- MnSiO3 (space group Pmma), on the lattice of CuSiO3: PBEsol+SOC total magnetic moment per atom 1.00 μB per atom
- Cs2AgF3 (space group Immm): HSE06+BSE binding energy of the lowest zero-momentum exciton 2.072 eV
- SnC2N2Te2 (space group P-1): rVV10 (remark: without LO-TO splitting) top zone-centre optical mode 2070 cm^-1
- Mn3FeNi2 (space group P4/mmm): DFT (PBEsol) (remark: doubtful: it relaxed to a cell whose proportions differ from the given one's by over 8%) electronic density of states near the Fermi level (within about 0.2 eV) 0.959 states/eV per atom, spin polarization near the Fermi level 7.36 %, Hill shear modulus 75.03 GPa, VRH Young's modulus 198.2 GPa, stiffness matrix element C11 226.8 GPa, stiffness matrix element C12 175.0 GPa
- Y2CoRu3P4 (space group C222): r2SCAN meta-GGA V/N 15.1 Å^3/atom
- RhCu2 (space group I4/mmm): DFT-LDA V/N 11.9 Å^3/atom
- LaCuAl2Ga (space group I4mm): r2SCAN meta-GGA electronic density of states near the Fermi level (within about 0.2 eV) 0.271 states/eV per atom
- I4BrCl (space group P1): r²SCAN+D3(BJ) formation energy per atom -0.38 eV/atom
- ordered InAs0.25Sb0.75 (space group P-4m2): DFT (PBEsol) (remark: without LO-TO splitting) top zone-centre optical mode 194 cm^-1
- FeN (space group I4/mmm): r2SCAN meta-GGA total magnetic moment per atom 0.00 μB per atom
- ZrCl4 (space group I-42m), at 8 GPa: r²SCAN+D3(BJ) lowest zone-center optical phonon frequency (negative if imaginary) 82.45 cm^-1
- K2GeBr4 (space group C2/m), +1% biaxial strain in the (001) plane: DFT (PBEsol) (remark: without LO-TO splitting) top zone-centre optical mode 151 cm^-1
- TiW2Pt (space group Ama2): optB88-vdW formation energy per atom -0.28 eV/atom
- WTiSe3Te (space group P3m1), -3% biaxial strain in the (0001) plane: rVV10 lattice parameter a 3.358 Å, cell length c 27.32 Å, density 7.419 g/cm3, average distance from each atom to its closest neighbor 2.626 Å, shortest Te–neighbor distance in the first coordination shell 2.795 Å, longest Te bond length in the first coordination shell 2.803 Å
- CoSi (space group P6_3/mmc): DFT (PBEsol) B_0 199 GPa; vs experiment: CoSi (P213): bulk modulus = 207 GPa
- SrPt2Cd3 (space group P6/mmm): DFT (PBEsol) V/N 21.4 Å^3/atom
- PdAuAgCu (space group I-4m2): r2SCAN meta-GGA (remark: doubtful) density 12.87 g/cm3
- Ta7Mo (space group Cmmm), -2.4% biaxial strain in the (010) plane, other dimensions held: PET-OMat-S (machine-learned potential) (remark: without LO-TO splitting) top zone-centre optical mode 207 cm^-1
- KIrSe2 (space group R-3m): r²SCAN+rVV10 formation energy per atom -0.77 eV/atom
- PbCd3Te4 (space group Cm): DFT-LDA V/N 33.5 Å^3/atom
- BaMgAl3 (space group I-4m2): HISS calculated band-gap energy 0.00 eV
- NaNbO2 (space group R3m): DFT (PBEsol) polarization-averaged long-wavelength refractive index 2.814
- Ti3Zn2Cd (space group Cmmm), on the lattice of Ti3Zn2Ga: HSE06 hybrid DFT (remark: without LO-TO splitting) top zone-centre optical mode 285 cm^-1
- ordered In0.25Al0.75N (space group Pm): GLLB-SC reciprocal of the direction-averaged inverse hole effective mass 0.916 m0